BEEF-vdW run on AgSc2In (P4/mmm) finished: lowest Γ-point phonon frequency excluding acoustic modes (imaginary reported as negative) = 35.22 cm⁻¹
GGA-PBEsol run on trigonal InAl3P3As (P3m1) finished: formation enthalpy = -0.43 eV/atom
HSE06 hybrid DFT run on Rb3Cd2Cl7 (I4/mmm) finished: mean atomic volume = 30.7 A^3/atom
SevenNet-0 (machine-learned potential) run on cubic YZrF6 (yttrium zirconium fluoride) (Fm-3m) finished: lowest Γ-point phonon frequency excluding acoustic modes (imaginary reported as negative) = 43.93 cm⁻¹
HSE06+D3(BJ) run on monoclinic In4SeS3 (Cm), (100) in-plane biaxial strain of +0.5% (remark: without LO-TO splitting) finished: ω_max(Γ) = 319 cm⁻¹
rVV10 run on triclinic SeTe2 (P1), (001) in-plane biaxial strain of +0.5% finished: lowest Γ-point phonon frequency excluding acoustic modes (imaginary reported as negative) = 46.04 cm⁻¹
GGA-PBEsol run on tetragonal Fe2CoSi (iron cobalt silicide) (I-4m2) finished: density of states N(E) averaged over approximately E_F ± 0.4 eV = 0.577 states/eV per atom, spin polarisation near the Fermi level = 7.35 %, largest local spin magnetic moment μ_spin = 2.625 Bohr magnetons
HSE06 hybrid DFT run on cubic MgZrAuAg intermetallic (F-43m) finished: formation enthalpy = -0.39 eV/atom
HSE06 hybrid DFT run on Sn3C3Pb2 (R3m) finished: mean atomic volume = 21.9 A^3/atom
OFR2 run on rhombohedral CaScS2 (calcium scandium sulfide) (R-3m) finished: mean atomic volume = 19.5 A^3/atom
PET-OMAD-S (machine-learned potential) run on epsilon-nickel nitride finished: mean atomic volume = 9.5 A^3/atom
PET-OMat-S (machine-learned potential) run on orthorhombic TiW2MoSi8 (titanium tungsten molybdenum silicide) (Cmmm) finished: bulk modulus B_0 = 188 GPa
rVV10 run on trigonal SnPbGe2Te6 (P312), biaxially strained by +1% in the (0001) plane, cell otherwise fixed (remark: without LO-TO splitting) finished: ω_max(Γ) = 243 cm⁻¹
HSEsol run on FeRh4Ge3 (P4/mmm) finished: mean atomic volume = 13.5 A^3/atom
r2SCAN+rVV10 run on trigonal HfZrTi2S8 (hafnium zirconium titanium sulfide) (P3m1) finished: lowest Γ-point phonon frequency excluding acoustic modes (imaginary reported as negative) = 20.49 cm⁻¹
PET-MAD-S 1.6 (machine-learned potential) run on alpha-boron suboxide, P = 6 GPa finished: mean atomic volume = 7.1 A^3/atom [observed: B6O (R-3m) at ambient pressure: volume 7.37 Å³/atom (diffraction)]
r2SCAN0 run on GaS (Pnnm) finished: calculated E_g^dir = 3.695 eV [observed: GaS (P63/mmc): smallest direct gap 2.92 eV (modulated reflectance at room temperature)]
GGA-PBEsol run on rhombohedral CdZn3SeTe3 (R3m) (remark: doubtful) finished: total (electronic + ionic) dielectric constant = 11.5
HSE06 hybrid DFT run on Cd2Hg2SSe2Te (Amm2) finished: mean atomic volume = 29.8 A^3/atom
r2SCAN meta-GGA run on rhombohedral LiAgCaPbBr6 (R3) finished: highest Γ-point phonon frequency of the simulation cell = 205.6 cm⁻¹, E_mix (ref. Li2CaPbBr6 and Ag2CaPbBr6, both R3) = 2.358 meV/atom
HSE06 hybrid DFT run on MgLaPt (P4/nmm) finished: calculated E_g = 0.00 eV
PBEsol+SOC run on rhombohedral Mg2Co3Ga intermetallic (R-3m), (0001) in-plane biaxial strain of -2% finished: density of states N(E) averaged over approximately E_F ± 0.2 eV = 0.825 states/eV per atom, largest local spin magnetic moment μ_spin = 1.294 Bohr magnetons, largest absolute orbital contribution to an atom's magnetic moment = 0.080 Bohr magnetons
GGA-PBEsol run on Ca2Mg3Cu (R-3m) finished: lowest Γ-point phonon frequency excluding acoustic modes (imaginary reported as negative) = 60.65 cm⁻¹, e-ph resistivity at 300 K (I ∥ ab) = 14.57 micro-ohm cm, ρ_ph(300 K) along c = 15.47 micro-ohm cm, λ_ep = 0.317, mean free path l_e of conduction electrons at 300 K = 9.647 nm
PBEsol+DMFT run on tetragonal CaPd2P4 (calcium palladium phosphide) (I4/mmm) finished: largest long-lived d-shell local moment in the paramagnetic state = 0.017 Bohr magnetons, largest unscreened (instantaneous) d-shell local moment = 0.714 Bohr magnetons, m*/m_band = 1.013